r²SCAN run on AgCu4Ho (space group F-43m) finished: average volume per atom = 14.6 Å³/atom
r²SCAN+D4 run on BaK2O2 (space group R-3m) finished: average volume per atom = 23.2 Å³/atom
r²SCAN run on TiMg2O3 (space group P-6m2) finished: average volume per atom = 9.4 Å³/atom
r²SCAN run on Ta5FeRu6 (space group Immm) finished: average volume per atom = 15.4 Å³/atom
r²SCAN run on Ni3Co3Ti2 (space group P63/mmc) finished: average volume per atom = 11.5 Å³/atom
r²SCAN run on Zr15C13O4 (space group P-3m1) finished: average volume per atom = 13.1 Å³/atom
r²SCAN run on pyrochlore-type TcPbO3 finished: average volume per atom = 13.9 Å³/atom
HSE06+D3 run on HgHSF (space group P21/m) finished: average volume per atom = 18.8 Å³/atom
r²SCAN run on HfSc2N (space group R-3m) finished: average volume per atom = 17.7 Å³/atom
r²SCAN+rVV10 run on Lu2HgSe2S2 (space group R-3m) finished: average volume per atom = 27.3 Å³/atom
r²SCAN+rVV10 run on HgCuI3 (space group C2221) finished: average volume per atom = 34.4 Å³/atom
r²SCAN+rVV10 run on Ba3P2S7 (space group P63) finished: average volume per atom = 29.9 Å³/atom
r²SCAN run on Sc2Rh3Al9 (space group C2/c) finished: average volume per atom = 15.8 Å³/atom
r²SCANh run on full-Heusler GaTaRu2 finished: average volume per atom = 14.4 Å³/atom
r²SCAN run on AlScSr3N4 (space group Pnna) finished: average volume per atom = 16.9 Å³/atom
r²SCAN run on Mn7C3 (space group Pnma) finished: average volume per atom = 10.2 Å³/atom; vs measured: volume = 9.47 Å³/atom (diffraction)
r²SCAN run on PbGe5O12 (space group P-31m) finished: average volume per atom = 9.9 Å³/atom
r²SCAN run on Hf7Al3B20 (space group P-6m2) finished: average volume per atom = 9.7 Å³/atom
r²SCAN run on Mo2ZnCu2O8 (space group P21/c) finished: average volume per atom = 13.7 Å³/atom
r²SCAN run on ZnGeN2 (zinc germanium dinitride) (space group Pca21) finished: average volume per atom = 11.3 Å³/atom; vs measured: ZnGeN2 (Pna21): volume = 11.40 Å³/atom (diffraction)
r²SCAN run on Pb2Zr7C6 (space group P-3m1) finished: average volume per atom = 15.9 Å³/atom
r²SCAN run on SnHgHf2B3 (space group P-3m1) finished: average volume per atom = 15.2 Å³/atom
r²SCAN run on Al2HgS4 (space group I-4) finished: average volume per atom = 22.7 Å³/atom; vs measured: volume = 22.07 Å³/atom (diffraction)
HSE06 run on Sc7ZrV7O32C (space group Cm) finished: average volume per atom = 11.6 Å³/atom
HSE06 run on MoMg3Cu4O8 (space group R-3m) finished: average volume per atom = 11.7 Å³/atom
r²SCAN+rVV10 run on HfCuCsSe3 (space group Cmcm) finished: average volume per atom = 26.0 Å³/atom
r²SCAN run on Lu8Si4O21 (space group P1) finished: average volume per atom = 12.5 Å³/atom
r²SCAN run on Pb2Pd6B (space group Fm-3m) finished: average volume per atom = 16.1 Å³/atom
vdW-DF-cx run on BTe (space group R-3m) finished: average volume per atom = 20.4 Å³/atom
r²SCAN run on Cu4ZrLi (space group F-43m) finished: average volume per atom = 13.8 Å³/atom
r²SCAN+rVV10 run on AlSc22GdTe12S24 (space group Pmm2) finished: average volume per atom = 25.1 Å³/atom
r²SCAN run on InBeSiN3 (space group Cc) finished: average volume per atom = 10.3 Å³/atom